[r²SCAN] tetragonal PdNi2Al (P4/mmm, no. 123), at 5 gigapascals: mean atomic volume = 11.9 Å^3/atom
[PET-MAD-S 1.6 (machine-learned potential)] trigonal Ga2SbN2As (P3m1, no. 156): B0 = 85 GPa
[optB88-vdW] Cs3Ga3Sb2AsH3 (R3): B0 = 27 GPa
[HSE12] monoclinic IrRhPt10 (C2/m, no. 12), +1.5% (001) biaxial strain: mean atomic volume = 14.9 Å^3/atom
[MACE-MPA-0+D3(BJ) (machine-learned potential)] kesterite Cu2ZnGeS4 (I-4), +1.5% biaxial strain in the (110) plane (remark: without LO-TO splitting): ω_max(Γ) = 351 cm-1
[PET-OMAD-S (machine-learned potential)] cubic Ca3AlO (Pm-3m, no. 221): Voigt–Reuss–Hill shear modulus = 37.25 GPa, VRH Young's modulus = 90.49 GPa, stiffness matrix element C11 = 86.07 GPa, stiffness matrix element C12 = 36.28 GPa, stiffness matrix element C44 = 48.79 GPa, Voigt-Reuss-Hill Poisson ratio ν_VRH = 0.215
[PET-OMAD-S (machine-learned potential)] MgCdZnTe3 (Cm): B0 = 40 GPa
[GGA-PBEsol] monoclinic SrAu2Sn2 (P21/m, no. 11): frequency of the lowest Γ-point optical mode (negative values denote imaginary frequencies) = 30.58 cm-1
[PBEsol+D3] rhombohedral LiAuH2 (R-3m, no. 166), -1% [11-20] uniaxial strain (remark: without LO-TO splitting): ω_max(Γ) = 2032 cm-1
[HISS] cubic V2MoCr (Fm-3m, no. 225), +1.5% [110] uniaxial strain: N(E) within ~0.2 eV of EF = 0.633 states/eV per atom, average Fermi velocity = 6.402 10⁵ m/s, total energy per atom referenced to zero strain = 11.70 meV atom⁻¹, stress along the uniaxial loading direction (positive for tension) = -6.123 GPa
[GGA-PBEsol] rhombohedral Sr2Pt3Cu (R-3m, no. 166): mean atomic volume = 18.9 Å^3/atom
[sX-LDA] tetragonal Ga3BN2P2 (P-4m2, no. 115): calculated VBM–CBM gap = 0.59 eV
[r²SCAN] tetragonal ordered Hf0.5Ti0.5N (I41/amd, no. 141): N(E) within ~0.2 eV of EF = 0.379 states/eV per atom
[BLYP] hexagonal Cd2CoSn (P63/mmc, no. 194): N(E) within ~0.2 eV of EF = 0.348 states/eV per atom
[r²SCAN] PdPtAgGa (I4/mmm), -1% biaxial strain in the (001) plane: mean atomic volume = 15.2 Å^3/atom
[MS2] hexagonal TaCu3 (P-6m2, no. 187): calculated VBM–CBM gap = 0.00 eV
[GGA-PBEsol] trigonal ordered BeCd0.25Zn0.75S2 (P3m1, no. 156) (remark: without LO-TO splitting): ω_max(Γ) = 631 cm-1
[GGA-PBEsol] trigonal NaFeO6Cl (P312, no. 149) (remark: without LO-TO splitting): ω_max(Γ) = 784 cm-1
[GGA-PBEsol] tetragonal TaNb2Mn3 (P4/mmm, no. 123): B0 = 246 GPa
[PET-OMat-S (machine-learned potential)] Lu2NS (R3m): stiffness matrix element C44 = 77.37 GPa, Voigt-Reuss-Hill Poisson ratio ν_VRH = 0.219, longitudinal sound speed in the polycrystalline material = 4.741 km/s, polycrystalline shear wave velocity = 2.844 km/s, Debye temperature (elastic) = 367.4 K
[r²SCAN+D3(BJ)-ATM] HfTiO4 (I-4m2): mean atomic volume = 12.6 Å^3/atom
[r²SCAN] BaSrSn2S6 (Amm2): mean atomic volume = 24.0 Å^3/atom
[GGA-PBEsol] orthorhombic ZrTaNb2N4 (Pmm2, no. 25): frequency of the lowest Γ-point optical mode (negative values denote imaginary frequencies) = 143.5 cm-1, electron-phonon coupling constant λ = 0.402, electron mean free path (EMFP) at 300 K = 6.461 nm
[r²SCAN] tetragonal CuHg2AlS4 (I-42m, no. 121), fixed CuHg2AlSe4 cell (remark: without LO-TO splitting): ω_max(Γ) = 333 cm-1
[MACE-MPA-0 (machine-learned potential)] zircon-type LuVO4 (remark: without LO-TO splitting): ω_max(Γ) = 881 cm-1; vs observed: highest zone-centre phonon 900 cm⁻¹ (single crystal, polarized micro-Raman spectroscopy)
[LDA] trigonal TaNb3CN3 (P3m1, no. 156) (remark: doubtful: it includes the strain energy of another functional's geometry): E_form = -0.97 eV/atom
[RS-DDH] ZnTeO4 (P2/c), at 4 GPa: calculated minimum direct band gap = 3.881 eV
[MACE-MPA-0 (machine-learned potential)] triclinic Cu2CdSiS2TeSe (P1, no. 1): mean atomic volume = 22.7 Å^3/atom
[MACE-MPA-0 (machine-learned potential)] tetragonal Sc2RhAu (P4/mmm, no. 123): Voigt–Reuss–Hill shear modulus = 38.33 GPa, VRH Young's modulus = 102.0 GPa, stiffness matrix element C11 = 148.0 GPa, stiffness matrix element C12 = 76.91 GPa, stiffness matrix element C13 = 80.30 GPa, stiffness matrix element C33 = 135.6 GPa
[rVV10] HfSnSe2Te2 (C2/m): mean atomic volume = 30.0 Å^3/atom
[PET-OMat-S (machine-learned potential)] monoclinic GaAl3N3As (Pm, no. 6): frequency of the lowest Γ-point optical mode (negative values denote imaginary frequencies) = 109.7 cm-1
[HSE06] cubic ZrAuCu4 (F-43m, no. 216), +0.8% (111) biaxial strain: calculated VBM–CBM gap = 0.00 eV